Computed values

crystal & space group & case & method & remark & result & lab value \\
\hline
Ti$_{2}$CSn MAX phase & - & neutral V$_{\mathrm{Sn}}$, +1.6% biaxial strain in the (0001) plane of the ordered structure, 32-atom supercell, referenced to the pure elements & PBEsol & - & defect formation enthalpy ΔH$_{f}$ 2.15 eV & - \\
LaCu2Si2 & I4/mmm & (100) surface, 6.2 Å film & PBEsol & - & electron work function 3.98 eV & - \\
TaWC & P3m1, #156 & neutral V$_{\mathrm{C}}$, 27 atoms/cell & PBE & - & mean density of states in a window of roughly ±0.4 eV centred on E$_{F}$ 0.447 states/eV per atom & - \\
copper indium diselenide (11$\bar{2}$0) & R3m, #160 & slab thickness = 4.1 Å & PBEsol & - & mean distance to the closest neighbouring atom 2.419 Å; distance between the top and bottom atomic planes of the slab 2.701 Å; smallest interatomic separation 2.315 Å & - \\
lead(II) oxide & Pmn2$_{1}$, #31 & 2D slab, 4L & r²SCAN+D3(BJ) & - & calculated min. direct gap 2.304 eV & bulk PbO (P4/nmm): smallest direct gap = 2.84 eV (300 K, optical absorption) \\
HfNbGe$_{2}$O$_{8}$ & P422, #89 & - & PBEsol & - & calculated electronic band gap 0.00 eV & - \\
Sr2ZrTiO6 & Fm-3m & - & HSE06 & - & calculated electronic band gap 3.91 eV & - \\
ruthenium dioxide & P4$_{2}$/mnm, #136 & (001) biaxial strain, ε$_{∥}$ = +1% & BLYP & - & mean density of states in a window of roughly ±0.4 eV centred on E$_{F}$ 0.652 states/eV per atom & - \\
Mn$_{2}$ZrSnO$_{6}$ & R3, #146 & - & rigid-ion Morse (force field) & not the ground state & transverse elastic wave velocity in the polycrystal 3.989 km/s; Θ$_{D}$ (elastic) 576.2 K & - \\
Sn6GeSi5 & P1 & neutral Li interstitial, 24-atom cell & revTPSS & - & calculated energy of the lowest unoccupied state relative to the highest occupied state 0.000 eV & - \\
famatinite-type Cu$_{3}$AsSe$_{4}$ & - & Zn$_{\mathrm{Cu}}$ (site 1 of 2), substituted fraction x = 1/12 & PBEsol & - & mean density of states in a window of roughly ±0.4 eV centred on E$_{F}$ 0.388 states/eV per atom & - \\
HfMo$_{2}$Si$_{6}$ & C222, #21 & - & r²SCAN & - & cell parameter a 4.803 Å; lattice parameter b 8.155 Å; c 6.513 Å; calculated density 7.015 g/cm^3; mean distance to the closest neighbouring atom 2.550 Å; smallest interatomic separation 2.536 Å & - \\
Hf$_{2}$Au & - & (110)-oriented film, around 9 angstroms thick, outermost gold swapped out for zinc & PBEsol & - & mean distance to the closest neighbouring atom 2.875 Å; vertical distance between the top and bottom atoms 6.860 Å & - \\
Sc$_{2}$Ti$_{2}$O$_{7}$ & C2/m, #12 & Mg$_{\mathrm{Sc}}$, x_Mg = 16.7% & r²SCAN & - & cell parameter a 6.368 Å; lattice parameter b 8.885 Å; c 5.179 Å; average nearest-neighbor distance at the 6-coordinate dopant site 2.140 Å; relative change in mean atomic volume -0.506 % & - \\
scheelite hafnium germanate & - & Al$_{\mathrm{Ge}}$, substituted fraction x = 1/4 & revPBE & - & net μ$_{spin}$ per cell 1 μ_B; maximum spin magnetic moment on a single atom 0.126 μ_B & - \\
Sr2Al3InS8 & Pm & - & PBE & - & formation energy per atom -1.35 eV per atom & - \\